DFT results

PBEsol run on NaScN₂I₂ (space group P4/mbm) finished: density = 3.415 g/cm³, mean distance to the nearest neighbour = 2.271 Å, lattice constant a = 8.084 Å, lattice constant c = 5.204 Å, mean distance from the Na site to its 2 nearest neighbours = 3.268 Å
PBE+D4 run on CuS (space group P4₂/mmc), uniaxial strain ε = +1.5% along [110] finished: volume = 17.7 Å³ per atom [experiment: unstrained CuS (P63/mmc): volume = 16.97 Å³/atom (diffraction)]
r²SCAN run on InBiNi2O6 (space group R3) (remark: doubtful: a missing or small moment may come from starting with too little spin, or none) finished: density of states within about 0.2 eV of the Fermi level = 0.442 states/eV per atom
SevenNet-0+D3(BJ) (machine-learned potential) run on Sr₂ZrPbO₆ (space group Amm2) (remark: without LO-TO splitting) finished: top optical phonon = 731 cm⁻¹
r²SCAN run on alpha-cristobalite-like CO2 (space group P41212), -1.2% biaxial strain in the (001) plane finished: volume = 7.4 Å³ per atom [experiment: unstrained CO2 (Pa-3): volume = 14.82 Å³/atom (150 K, diffraction)]
PBE run on KScO₂ (space group R-3m), biaxially strained by +0.8% in the (0001) plane finished: lattice constant a = 3.274 Å, lattice constant c = 18.42 Å, density = 3.380 g/cm³, mean distance to the nearest neighbour = 2.320 Å, shortest distance from K to its first shell of neighbours = 2.740 Å, longest distance from K to its first shell of neighbours = 2.740 Å [experiment: unstrained KScO2 (α-NaFeO2 type, R-3m): a = 3.22, c = 18.3 Å (powder), density = 3.46 g/cm³ (powder)]
PBEsol run on PdPtGe (space group Amm2), strained +3.6% in shear between [010] and [001] finished: density of states within about 0.2 eV of the Fermi level = 0.235 states/eV per atom, energy relative to the unstrained cell = 2.133 meV/atom, shear stress = 1.339 GPa
MACE-MPA-0 (machine-learned potential) run on La₄Y₂O₉ (space group R3), biaxially strained by +1% in the (0001) plane finished: volume = 15.8 Å³ per atom
SevenNet-0 (machine-learned potential) run on Sn2ZrTiO6 (space group P4mm) (remark: without LO-TO splitting) finished: top optical phonon = 785 cm⁻¹
PBEsol run on CsAgH₂ (space group R-3m) finished: calculated smallest direct gap = 0.476 eV
optB88-vdW run on ZnMnTe₂ (space group Pmmm), biaxially strained by +1.5% in the (010) plane finished: density of states within about 0.4 eV of the Fermi level = 0.248 states/eV per atom, largest spin moment on one atom = 4.164 μB, energy relative to the unstrained cell = 3.598 meV/atom, mean in-plane stress, positive in tension = 1.450 GPa
Tersoff (force field) run on diamond-cubic Ge finished: Vickers hardness (empirical estimate) = 8.766 GPa, longitudinal speed of sound in a polycrystal = 5.361 km/s, transverse speed of sound in a polycrystal = 3.300 km/s, elastic Debye temperature = 383.3 K [experiment: Knoop hardness = 750 kgf/mm², longitudinal speed of sound = 5.295 km/s (cubic, 0 K), transverse speed of sound = 3.207 km/s (cubic, 0 K), Debye temperature = 370 K (diamond, 0 K)]
LDA run on Ge₃S₂Se (space group I4/mmm) (remark: doubtful: it includes the strain energy of another functional's geometry) finished: energy of formation = -0.29 eV per atom
MACE-MPA-0 (machine-learned potential) run on ScPb₂NbO₆ (space group Pmm2), uniaxial strain ε = +1.6% along [010] finished: volume = 14.6 Å³ per atom
PBEsol run on ScGaO₃ (space group C2/m), strained +2.25% in shear between [001] and [010] finished: mean distance to the nearest neighbour = 1.888 Å, shortest distance from Ga to its first shell of neighbours = 1.838 Å, longest distance from Ga to its first shell of neighbours = 1.866 Å
r²SCAN run on Nb₄AlSiC₂ (space group Pm), under an applied pressure of 20 GPa finished: density of states within about 0.2 eV of the Fermi level = 0.344 states/eV per atom
HSE06@PBE run on HfZr3O8 (space group P-4m2), +2.4% uniaxial strain along [110] finished: calculated smallest direct gap = 6.037 eV
LDA run on VN (space group F-43m) finished: volume = 10.3 Å³ per atom [experiment: VN (Fm-3m): volume = 8.77 Å³/atom (diffraction)]
PBE run on Pt₂GeSi (space group Pm) finished: density of states within about 0.4 eV of the Fermi level = 0.258 states/eV per atom
SevenNet-0 (machine-learned potential) run on ZrHfO₄ (space group P4/mmm) finished: energy of formation = -3.41 eV per atom
PBEsol run on Pd3Ru2PtSi3 (space group Amm2), -1% biaxial strain in the (001) plane finished: calculated band gap = 0.00 eV
r²SCAN run on Al₂SeS, atomically thin sheet, ε_biax = +2% in plane finished: ionization potential = 6.09 eV
PBEsol run on ZnN₂O₆ (space group Pa-3), biaxially strained by -3% in the (110) plane finished: mean electron mass = 6.55 electron masses
PBE run on Mg5In (space group P-62m), +2.4% biaxial strain in the (0001) plane finished: mean in-plane stress, positive in tension = 1.510 GPa